Calculated properties

Task: estimate the LDA result for InGeSbTe4 [I-4m2, No. 119].
Answer: electronic DOS in a window of about ±0.2 eV centered on the Fermi energy 0.418 states/eV per atom

Q: What does LDA give for ordered TlI0.5Br0.5 [P4/mmm, No. 123]?
A: The B0 is 28 GPa.

Task: estimate the PBE result for TiCr2Ge6 [C222].
Answer: a 4.827 Å, cell parameter along the b axis 8.312 Å, c 6.672 Å, D_calc 7.290 g/cm³, mean NN distance 2.591 Å and min. Ge–1NN distance 2.566 Å

Q: What does r2SCAN give for ordered Ge0.5Si2.5C [R3m, No. 160] (biaxial ε∥ = +2%, (0001) plane)?
A: The electronic DOS in a window of about ±0.2 eV centered on the Fermi energy is 0.185 states/eV per atom.

Q: What does optB88-vdW give for SnCdO2 [P2_1/m, No. 11] (at a pressure of 4 GPa)?
A: The average electron effective mass is 0.37 mₑ.

Q: What does r2SCAN give for Os2LuSi2 [I4/mmm, No. 139] (biaxial ε∥ = -1.5%, (100) plane)?
A: The c is 9.327 Å, the D_calc is 12.64 g/cm³, the mean NN distance is 2.500 Å, the min. Si–1NN distance is 2.355 Å, the maximum distance from Si to its first-shell neighbors is 2.383 Å and the perpendicular strain ε⊥ along the (100) normal is 1.387 %.
Experimentally, unstrained Os2LuSi2 (I4/mmm) has a = 4.12, c = 9.573 Å.

Q: What does Stillinger-Weber (force field) give for ordered Cd0.5Zn0.5S [P3m1, No. 156] (P3m1-type order, 38% pairs of dissimilar atoms)?
A: The cell volume per atom is 22.1 Å³/atom.

Task: estimate the rev-vdW-DF2 result for MoSTe [R3m, No. 160] (biaxial ε∥ = +3.6%, (0001) plane) (remark: doubtful: the gap is so narrow that the bands may be crossed or inverted).
Answer: calculated E_gap 0.08 eV